mBEEF predicts that cubic Ca₃GaN in Pm-3m has a DOS within ~0.4 eV of E_F of 0.633 states/eV per atom. vdW-DF2 gives tetragonal Sr₂Ca₂In₂N in I4₁/amd a DOS within ~0.4 eV of E_F of 0.443 states/eV per atom. r2SCAN meta-GGA predicts that a neutral Ti vacancy (next to 8 Al and 4 Ti) in Ti3AgAl4 in P2/m (32-atom cell) has a DOS within ~0.4 eV of E_F of 0.669 states/eV per atom. SCAN+rVV10 gives Bi substituting for Zr (site 1 of 4) in HfZr4Se7Te3 in P3m1 (25% Bi) a DOS within ~0.4 eV of E_F of 0.252 states/eV per atom. r2SCAN meta-GGA predicts that a neutral silicon monovacancy (site 1 of 3) in trigonal Ta₂TiSi₃C₆ in P3m1 (36-site supercell) has a DOS within ~0.4 eV of E_F of 0.357 states/eV per atom. DFT-LDA gives a lithium-on-palladium substitution (next to 11 Ag and 1 Pd) in orthorhombic Pd₃Ag₁₃ in Amm2 (1 in every 6 substituted) a DOS within ~0.4 eV of E_F of 0.270 states/eV per atom. HISS predicts that a neutral bismuth-on-titanium antisite (14-fold site) in monoclinic Ti₃Bi in C2 (32-site supercell) has a DOS within ~0.4 eV of E_F of 0.522 states/eV per atom. DFT-LDA predicts that a neutral aluminum monovacancy (site 1 of 3) in orthorhombic TiAl₅ in Cmmm (36-site supercell) has a DOS within ~0.4 eV of E_F of 0.572 states/eV per atom. r2SCAN meta-GGA gives a sodium-on-niobium substitution (site 2 of 2) in monoclinic niobium ditelluride (1 in every 9 substituted) a DOS within ~0.4 eV of E_F of 0.471 states/eV per atom. r2SCAN-L gives cubic Ti₃TaN in Pm-3m a DOS within ~0.4 eV of E_F of 0.646 states/eV per atom. r2SCAN meta-GGA gives tetragonal Cs₂Rb₂Cd₄Sb₃As in I4mm a DOS within ~0.4 eV of E_F of 0.110 states/eV per atom, an isotropic shear modulus μ (Hill approximation) of 10.45 GPa, a Young's modulus (Voigt–Reuss–Hill average) of 26.67 GPa, a mixing energy relative to CsRbCd₂Sb₂ and CsRbCd₂As₂ in the P4mm structure of 9.233 meV/atom, a Poisson's ratio ν_H in the Hill approximation of 0.276 and a longitudinal acoustic velocity (polycrystalline average) of 2.531 km/s. r2SCAN+SOC predicts that hexagonal Ti₇Nb₃Ga₃Sb₃ in P-62m (remark: doubtful: the average over energy may be far from the value at the Fermi level itself, and can even change the other way) has a DOS within ~0.4 eV of E_F of 0.783 states/eV per atom. DFT (PBEsol) gives orthorhombic BaNb₆AgO₉ in Pmm2 (middle dopant–dopant configuration) a DOS within ~0.4 eV of E_F of 0.312 states/eV per atom and an energy change ΔE on forming the pair from isolated defects of -0.120 eV. rev-vdW-DF2 gives cubic Sc₄Rh₇Ge₆ in Im-3m a DOS within ~0.4 eV of E_F of 0.446 states/eV per atom. OFR2 predicts that PtPdNi4 in F-43m has a DOS within ~0.4 eV of E_F of 1.640 states/eV per atom, a spin polarization near the Fermi level of -55.33 % and a maximum atom-resolved spin moment of 0.672 μB. r2SCAN meta-GGA gives a beryllium-on-palladium substitution in MoSi2-type Ti₂Pd (1 in every 9 substituted) a DOS within ~0.4 eV of E_F of 0.716 states/eV per atom. OFR2 gives Li2OsCl6 in R-3 a DOS within ~0.4 eV of E_F of 0.429 states/eV per atom, a spin polarization near the Fermi level of -93.00 % and a maximum atom-resolved spin moment of 1.423 μB. DFT (PBEsol) predicts that tetragonal ZrRuCo₂B in P4/mmm has a DOS within ~0.4 eV of E_F of 0.509 states/eV per atom, a spin polarization near the Fermi level of -26.14 % and a maximum atom-resolved spin moment of 0.501 μB. HSE06 hybrid DFT gives a neutral B vacancy in SrCo3B2 in P6/mmm (36-atom cell) a DOS within ~0.4 eV of E_F of 0.236 states/eV per atom. DFT (PBEsol) predicts that Pb substituting for Pt in Ca2PtNiN in P4/mmm (1 in 6) has a DOS within ~0.4 eV of E_F of 0.476 states/eV per atom. AM05 gives a neutral antimony monovacancy (next to 2 Sn and 2 Zn) in orthorhombic ZnGaSnSb₃ in Imm2 (30-site supercell) a DOS within ~0.4 eV of E_F of 0.210 states/eV per atom. TM predicts that a neutral zirconium-on-platinum antisite (next to 6 Al and 3 Zr) in hexagonal ZrPtAl in P-62c (36-site supercell) (remark: doubtful: the average over energy may be far from the value at the Fermi level itself, and can even change the other way) has a DOS within ~0.4 eV of E_F of 0.534 states/eV per atom. r2SCAN meta-GGA predicts that tetragonal BaPdN in P4₂/mmc has a DOS within ~0.4 eV of E_F of 0.425 states/eV per atom. HSE06 hybrid DFT gives tetragonal PrCo₂Si₂ in I4/mmm a DOS within ~0.4 eV of E_F of 0.278 states/eV per atom, a spin polarization near the Fermi level of 5.13 % and a maximum atom-resolved spin moment of 1.988 μB. DFT (PBEsol) gives cubic Fe₄Co₈Si₃Ge in Pm-3m a DOS within ~0.4 eV of E_F of 1.147 states/eV per atom, a spin polarization near the Fermi level of -69.25 %, a maximum atom-resolved spin moment of 2.678 μB, a MCA energy (positive for easy-axis anisotropy) of 0.000 meV/atom, a MCA energy density (+ easy axis, − easy plane) of 0.000 MJ/m³ and an orbital magnetic moment of the most magnetic element of 0.069 μB. r2SCAN meta-GGA predicts that cubic Fe₃Pt in Pm-3n has a DOS within ~0.4 eV of E_F of 0.500 states/eV per atom, a spin polarization near the Fermi level of -46.94 % and a maximum atom-resolved spin moment of 3.075 μB. Experiment gives Fe3Pt (Pm-3m) an ordered moment of 2.7 μB (for Fe). r2SCAN meta-GGA gives a neutral zinc-on-germanium antisite (5-fold site) in tetragonal Sr₂ZnGa₄Ge₃ in P-4m2 (30-site supercell) a DOS within ~0.4 eV of E_F of 0.292 states/eV per atom. vdW-DF3-opt2 predicts that tetragonal Nb₄NiPt in P4mm has a DOS within ~0.4 eV of E_F of 0.870 states/eV per atom and a mixing energy relative to Nb₂Pt and Nb₂Ni in the P4/nmm structure of -8.132 meV/atom. r2SCAN+SOC gives a lead-on-molybdenum substitution (next to 3 Mo, 1 Ti and 12 V) in trigonal TiV₈Mo₃ in P3m1 (1 in every 9 substituted) a DOS within ~0.4 eV of E_F of 0.843 states/eV per atom. r2SCAN meta-GGA gives orthorhombic HfTi₂B₄ in Immm a DOS within ~0.4 eV of E_F of 0.332 states/eV per atom. r2SCAN meta-GGA predicts that a manganese-on-ruthenium substitution in tetragonal YRu₂Ga₂B in P4/mmm (1 in every 8 substituted) has a DOS within ~0.4 eV of E_F of 0.409 states/eV per atom. DFT (PBEsol) predicts that a titanium-on-chromium substitution in trigonal YCr₂O₆ in P-31m (1 in every 6 substituted) has a DOS within ~0.4 eV of E_F of 0.421 states/eV per atom, a spin polarization near the Fermi level of 99.80 %, a total magnetic moment per cell of 7 μB and a maximum atom-resolved spin moment of 1.363 μB.